First-principles data

SnGeTe2 (Cm); PBE0; calculated band gap 1.09 eV
tin copper oxide (Sn3CuO4) (P4mm); PBE+D3(BJ); calculated band gap 0.00 eV
Mg2Be2TeSe3 (R3m); PET-OMat-S (machine-learned potential); C44 17.89 GPa; Poisson's ratio (Voigt–Reuss–Hill average) 0.302; longitudinal acoustic velocity (polycrystalline average) 4.549 km/s; polycrystalline transverse sound velocity 2.425 km/s; Debye temperature from elastic constants 281.5 K
BaSrHfSnO6 (P42/mmc); MACE-MPA-0 (machine-learned potential); softest optical mode frequency at q = 0 (negative if unstable) -124.1 cm^-1
calcite CaCO3 (R-3c); DFT (r2SCAN); calculated minimum direct band gap 5.910 eV
intermetallic Zr3Hg (Pm-3n); DFT (PBEsol); volume per atom 21.1 Å³/atom [experiment: volume 21.48 Å³/atom (diffraction)]
CrPCl, two-dimensional (2D) nanosheet; DFT (PBEsol); highest spin magnetic moment among all atomic sites 2.134 Bohr magnetons
Tl2TeCl6 (Fm-3m); PET-MAD-S 1.6 (machine-learned potential); volume per atom 28.9 Å³/atom [experiment: volume 28.68 Å³/atom (diffraction)]
copper zinc scandium selenide (CuZn2ScSe4) (I-42m); DFT-LDA; volume per atom 22.4 Å³/atom
Sn2Ge2SeTe3, two-dimensional (2D) nanosheet, -0.8% biaxial strain in its plane; r²SCAN+rVV10 (remark: doubtful); EA 3.56 eV
tantalum (Im-3m); CHGNet 0.3.0 (machine-learned potential); volume per atom 18.4 Å³/atom [experiment: volume 18.06 Å³/atom (diffraction)]
InPS4 (I-4); DFT (PBEsol); VRH shear modulus G 13.81 GPa; Hill Young's modulus EH 35.45 GPa; C11 44.12 GPa; C12 10.71 GPa; C13 25.03 GPa [experiment: C11 43.8 GPa (Brillouin scattering), C12 8.9 GPa (Brillouin scattering), C13 23.8 GPa (Brillouin scattering)]